Calculated properties

| Crystal | Symmetry | System | Method | Remark | Result | experiment |
|---|---|---|---|---|---|---|
| 3R-molybdenum diselenide | R3m | (0001) biaxial strain, ε = +1.5% | PBE+D3(BJ) | - | hole effective mass (harmonic mean over directions) 0.782 m_e; strain energy per atom 5.637 meV atom⁻¹; average in-plane stress (tensile positive) 3.108 GPa | MoSe2 (phase not stated): hole mass 0.75 m_e (monolayer, spin-resolved, heavier of two spin-split valence bands) |
| orthorhombic InCuS | Pma2 | - | r2SCAN | - | average DOS within approximately ±0.4 eV of the Fermi level 0.178 states/eV per atom | - |
| Ag3In | Pm-3m | on the lattice of Cd3In | LDA | doubtful | average vF 11.45 10⁵ m/s | - |
| monoclinic AuB3O6 | C2 | - | PBEsol | doubtful: it includes the strain energy of another functional's geometry | enthalpy of formation -1.7 eV/atom | - |
| rhombohedral Hf2Zr3CN4 | R-3m | (0001) biaxial strain, ε = -1% | r2SCAN | - | lattice strain Δd/d0 of the (0001) planes 0.797 % | - |
| rhombohedral Bi8Te9 | R-3m | (0001) biaxial strain, ε = -2% | r²SCAN+D3(BJ) | - | lattice constant a 4.325 Å; c-axis length 108.3 Å; mass per unit volume 8.010 g/cm³; mean NN distance 3.075 Å; shortest Te–X distance (X in the first shell) 3.039 Å; longest Te–X distance (X = first-shell neighbor) 3.248 Å | unstrained Bi8Te9 (R-3m): a = 4.425 Å (powder XRD) |
| tetragonal Hf2AgCd | P4mm | +3% biaxial (001) strain at constant perpendicular cell length | PET-OMAD-S (machine-learned potential) | - | strain energy per atom 20.88 meV atom⁻¹; average in-plane stress (tensile positive) 5.268 GPa | - |
| GeSiO4 | Cmmm | - | PBE | without LO-TO splitting | maximum zone-center phonon frequency (no LO-TO splitting) 851 cm-1 | - |
| rhombohedral antimony | R-3m | (0001) biaxial strain, ε = -1% | PBEsol | without LO-TO splitting | maximum zone-center phonon frequency (no LO-TO splitting) 135 cm-1 | unstrained Sb (rhombohedral beta-phase (grey arsenic type), R-3m): highest zone-centre phonon 149.2 cm⁻¹ (Raman spectroscopy) |
| orthorhombic WMo | Cmmm | +1.5% uniaxial strain parallel to [001] | LAK | doubtful | strain energy per atom 3.969 meV atom⁻¹ | - |
| MoSi2-type Hf2Cu | - | (001) biaxial strain, ε = -0.8% | SevenNet-l3i5 (machine-learned potential) | without LO-TO splitting | maximum zone-center phonon frequency (no LO-TO splitting) 156 cm-1 | - |
| antifluorite lithium selenide | Fm-3m | - | PET-OMAD-S (machine-learned potential) | - | mean atomic volume 18 Å3/atom | volume 18.05 Å³/atom (diffraction) |
| rhombohedral Y3AlO6 | R3 | (0001) biaxial strain, ε = +0.8% | HSE06@PBE | - | calculated band gap Eg 6.3 eV | - |
| hexagonal Mg14AgSb | P-6m2 | - | r2SCAN | - | calculated band gap Eg 0.0 eV | - |
| orthorhombic TiMoSi2 | Pmm2 | (001) biaxial strain, ε = -0.75% | r2SCAN | - | average DOS within approximately ±0.2 eV of the Fermi level 0.428 states/eV per atom; average vF 5.492 10⁵ m/s; strain energy per atom 1.768 meV atom⁻¹; average in-plane stress (tensile positive) -2.433 GPa | - |
| PbSbAsO6 | P-31c | +2.4% biaxial strain in the (0001) plane | MACE-MPA-0 (machine-learned potential) | - | mean atomic volume 15 Å3/atom | - |
| 1T-hafnium diselenide | - | at 4 GPa | PBE+D3(BJ) | - | change in cell volume -8.160 % | - |
| orthorhombic W2MoO9 | Cmmm | (001) biaxial strain, ε = -1.5% | r2SCAN | doubtful | conduction-band effective mass 0.26 m_e | - |
| rock-salt zirconium nitride | - | - | LDA | - | mean atomic volume 12 Å3/atom | volume 11.99 Å³/atom (diffraction) |
| Pb2SnTiO6 | Fm-3m | at 6 GPa | PBEsol | - | calculated minimum direct band gap 2.626 eV | - |
| L12 Au3Ni | - | at 2 GPa | PBEsol | doubtful | average DOS within approximately ±0.2 eV of the Fermi level 0.600 states/eV per atom | - |
| cubic KLaHfBiO6 | F-43m | - | vdW-DF-C09 | - | average DOS within approximately ±0.2 eV of the Fermi level 0.214 states/eV per atom | - |
| FePt2Ni3 | P4/mmm | -1% biaxial strain in the (001) plane | PBEsol | - | magnetic moment 0.9 μ_B/atom | - |
| rhombohedral Ti4MoN5 | R-3m | (0001) biaxial strain, ε = -2% | PET-OMat-S (machine-learned potential) | - | mean atomic volume 10 Å3/atom | - |